Simulation summary

Crystal	Symmetry	System	Theory	Remark	Result	expt.
PbGe4C	P3m1, #156	-	HSE06	-	lowest Γ-point phonon frequency excluding acoustic modes (imaginary reported as negative) 30.41 cm⁻¹	-
La2Zn2Al4SiGe	Amm2, #38	-	r2SCAN+SOC	-	electronic DOS in a window of about ±0.4 eV centered on the Fermi energy 0.430 states/eV per atom	-
GaIn3P4	Pmn21	-	PET-OMAD-S (machine-learned potential)	-	average volume per atom 24 A^3/atom	-
W2TaMo3	P2/m	on the lattice of Ti2TaMo3	r2SCAN	-	room-temperature resistivity 5 μΩ cm	-
In3Ga5P2As6	R3m	+2.4% shear strain between [1-100] and [0001]	r2SCAN	-	lowest Γ-point phonon frequency excluding acoustic modes (imaginary reported as negative) 26.64 cm⁻¹	-
PbGe	Cm	on the lattice of SnGe	HSE06	-	calculated band gap Eg 0.0 eV	-
NiAs-type AlAs	P63/mmc	+1.2% biaxial strain in the (0001) plane	HSE06	without LO-TO splitting	highest optical phonon frequency at Γ 417 cm⁻¹	unstrained AlAs (zinc blende, F-43m): highest zone-centre phonon = 363 cm⁻¹ (Raman)
MoAlB4	P6/mmm, #191	-	rev-vdW-DF2	-	calculated band gap Eg 0.0 eV	-
KTlPb2Cl6	R3	+3% biaxial strain in the (10-10) plane, other dimensions held	DD-RSH-CAM	-	calculated band gap Eg 5.1 eV	-
Cs2CaS2	Ibam	-	PBEsol	-	highest Γ-point phonon frequency of the simulation cell 309.1 cm⁻¹	-
MgMo2Au3	P4/mmm, #123	-	SevenNet-l3i5 (machine-learned potential)	-	enthalpy of formation 0.1 eV atom⁻¹	-
ScTiS	P4/nmm, #129	-	PBEsol	-	calculated band gap Eg 0.0 eV	-
HfZrSn2As2	P4mm, #99	-	LAK	-	electronic DOS in a window of about ±0.2 eV centered on the Fermi energy 0.428 states/eV per atom	-
MgCuF4	P21/c	-	PBEsol	-	highest spin moment of any atom 0.736 μB	-
MgHfO3	Cmcm, #63	-	LDA	-	calculated band gap Eg 3.4 eV	-
Ti2MoGa	Fm-3m	-	PET-OMAD-S (machine-learned potential)	-	Hill shear modulus 48.35 GPa; Hill-averaged Young's modulus 131.4 GPa; elastic stiffness coefficient c11 193.8 GPa; elastic stiffness coefficient c12 136.3 GPa; elastic stiffness coefficient c44 68.49 GPa; Poisson's ratio (Hill) 0.359	-
Ti2MoRu	Fm-3m, #225	-	vdW-DF-C09	-	compression modulus 219 GPa	-
Sr2ScSbO6	C2/m, #12	-	r2SCAN	-	average volume per atom 13 A^3/atom	-
Y2HfN3	I4/mmm	-	r2SCAN	-	electronic DOS in a window of about ±0.2 eV centered on the Fermi energy 0.177 states/eV per atom; direction-averaged Drude plasma frequency 5.392 eV; bare in-plane plasma frequency ωp,ab 5.488 eV; Drude ħω_p (c-axis component) 5.196 eV; mean ρ0 × λ over crystal directions 15.65 10⁻¹⁶ Ω m²; in-plane ρλ product 15.15 10⁻¹⁶ Ω m²	-
rock-salt GaTe	Fm-3m, #225	+1.5% equibiaxial strain in (001)	r2SCAN	-	average volume per atom 26 A^3/atom	unstrained GaTe (C2/m): volume = 29.94 Å³/atom (diffraction)
Na2PbHgCl6	R3	+1.5% uniaxial strain along [1-100], other dimensions held	r2SCAN	-	average nearest-neighbor distance 2.726 angstrom; shortest Pb–neighbor distance in the first coordination shell 2.837 angstrom; longest Pb bond length in the first coordination shell 2.980 angstrom	-
Ba2Te2SeS	P1, #1	+1.2% equibiaxial strain in (001)	GW (G0W0@r2SCAN)	-	calculated band gap Eg 1.9 eV	-
Na2ScSbSe4	P2/m, #10	-	MS0	doubtful	electron effective mass m* 0.24 mₑ	-
CdSiP2	I-42d	+3.6% uniaxial strain along [110]	r2SCAN	-	⟨ε⊥⟩ -1.123 %	-
Zn2Cd2STe3	C2, #5	-	PET-MAD-S 1.6 (machine-learned potential)	-	Hill shear modulus 19.11 GPa; Hill-averaged Young's modulus 50.45 GPa; highest Γ-point phonon frequency of the simulation cell 280.0 cm⁻¹; ΔH_mix relative to Zn4STe3 (I-42m) and Cd4STe3 (I-42m) 2.656 meV atom⁻¹; Poisson's ratio (Hill) 0.320; longitudinal sound speed in the polycrystalline material 3.621 km s⁻¹	-
L12 Ni3Ge	-	-4.5% equibiaxial strain in (111)	CHGNet 0.3.0 (machine-learned potential)	-	average volume per atom 11 A^3/atom	-
Y4RuAg3	P4/mmm, #123	-	PBEsol	without LO-TO splitting	highest optical phonon frequency at Γ 203 cm⁻¹	-
Fe7Ga	I4/mmm, #139	+3% equibiaxial strain in (110)	r2SCAN	-	electronic DOS in a window of about ±0.2 eV centered on the Fermi energy 0.518 states/eV per atom; spin polarisation of the electronic states near the Fermi level -37.68 %; highest spin moment of any atom 2.771 μB; elastic strain energy 8.092 meV atom⁻¹; mean in-plane stress σ∥ (positive = tensile) 3.967 GPa	-
Cu2Sn	Fd-3m	-	PBEsol	-	enthalpy of formation 0.0 eV atom⁻¹	-
RbCsMgCl4	I4mm, #107	-	PET-OMat-S (machine-learned potential)	-	average volume per atom 31 A^3/atom	-
CdO	I4/m, #87	under uniaxial strain of +1.2% in the [100] direction	PET-OMAD-S (machine-learned potential)	-	lowest Γ-point phonon frequency excluding acoustic modes (imaginary reported as negative) 36.81 cm⁻¹	-
InGa2N2As	P3m1, #156	pressurized to 10 GPa	HSE06	-	calculated band gap Eg 0.0 eV	-